Computed values

Crystal; Space group; System; Theory; Remark; Electron effective mass [m_e]; expt.
zinc-blende InP; -; at p = 3 GPa; PW91; -; 0.06; InP (F-43m) at ambient pressure: electron mass 0.08 m_e (300 K)
zinc-blende GaSb; -; at p = 3 GPa; MS2; -; 0.13; GaSb (F-43m) at ambient pressure: electron mass 0.042 m_e
BeCdSSe; P3m1; -2.25% biaxial strain in (0001), no Poisson relaxation; DFT (LDA); -; 0.13; -
zinc-blende ZnTe; -; -1% isotropic strain within the (110) plane; DFT-PBE; -; 0.09; unstrained ZnTe (F-43m): electron mass 0.12 m_e (average weighted mass)
Al2AsSb; P-4m2; at p = 4 GPa; DFT (LDA); -; 0.16; -
Cs2NaYBr6; Fm-3m; on the lattice of Cs2NaYCl6; DFT (r2SCAN); -; 0.89; -
rock-salt NaBr; -; -1% isotropic strain within the (110) plane; DFT (LDA); -; 0.30; -
hexagonal Na3Sb; P6_3/mmc; -; BLYP+D3(BJ); -; 0.10; -
B1 KI; -; -; r2SCAN+D4; -; 0.34; electron mass 0.54 m_e (rock salt, polaron mass)
CaCN2; R-3m; -; DFT (r2SCAN); -; 0.59; -
rutile SnO2; P4_2/mnm; +1.5% isotropic strain within the (001) plane; TPSS; -; 0.18; unstrained SnO2 (P42/mnm): electron mass 0.3 m_e (density-of-states)
TiSi2C3; I-4m2; +2% biaxial strain in the (001) plane; GLLB-SC; doubtful; 0.34; -
zinc-blende CuCl; -; -; DFT-PBE; -; 0.22; electron mass 0.5 m_e (quoted handbook value)
Al2AsP; P-4m2; -; DFT-PBE; -; 0.30; -
ScGaN2; P3m1; lattice parameters set to ScInN2 values; DFT-PBEsol; -; 0.16; -
KN3; R-3m; -; DFT-PBEsol; -; 1.09; -